Simulation summary

Within r2SCAN meta-GGA, CrB-type ScGa (remark: doubtful: two programs disagree under PBEsol) is found to have an average distance from each atom to its closest neighbor of 2.698 Å, a cell parameter a of 4.049 Å, a b-axis length of 10.17 Å and a lattice parameter c of 3.869 Å. As measured, it has a = 4.022, b = 10.205, c = 3.895 Å (on the paper's own axes).
Within r2SCAN meta-GGA, Cr2MoVN4 in #156 (+2.4% biaxial strain in the (0001) plane, other dimensions held) is found to have an average distance from each atom to its closest neighbor of 2.085 Å, a shortest center-to-vertex distance in the N coordination polyhedron of 2.054 Å and a maximum first-shell bond length around nitrogen of 2.148 Å.
Ge2C3 in C2/m (on the lattice of Si2C3) was studied in HSE06 hybrid DFT, where its average distance from each atom to its closest neighbor equals 1.721 Å and its Ge-site bond distance averaged over the first neighbor shell equals 1.910 Å.
Within r2SCAN meta-GGA, ScIrRhGa in #216 (on the lattice of ScIrCoGa) is found to have an average distance from each atom to its closest neighbor of 2.637 Å and a mean bond length between the Rh site and its 8 nearest neighbours of 2.637 Å.
HfNiSi4 in R-3m (on the lattice of TiNiSi4) was studied in r2SCAN meta-GGA, where its average distance from each atom to its closest neighbor equals 2.317 Å and its mean bond length between the Hf site and its 8 nearest neighbours equals 2.678 Å.
MoPt2-type WPt2 (-2.25% uniaxial strain along [100], other dimensions held) was studied in r2SCAN meta-GGA, where its average distance from each atom to its closest neighbor equals 2.707 Å, its shortest center-to-vertex distance in the W coordination polyhedron equals 2.709 Å and its maximum first-shell bond length around tungsten equals 2.796 Å.
Na2TlInF6 in #146 (+4.5% shear strain between [0001] and [11-20]) was studied in r2SCAN meta-GGA, where its average distance from each atom to its closest neighbor equals 2.171 Å, its shortest center-to-vertex distance in the In coordination polyhedron equals 2.077 Å and its maximum first-shell bond length around indium equals 2.112 Å.
Within r2SCAN meta-GGA, Ba2CaAl in P4/mmm (on the lattice of Sr2CaAl) is found to have an average distance from each atom to its closest neighbor of 3.580 Å and a mean bond length between the Ba site and its 13 nearest neighbours of 3.867 Å.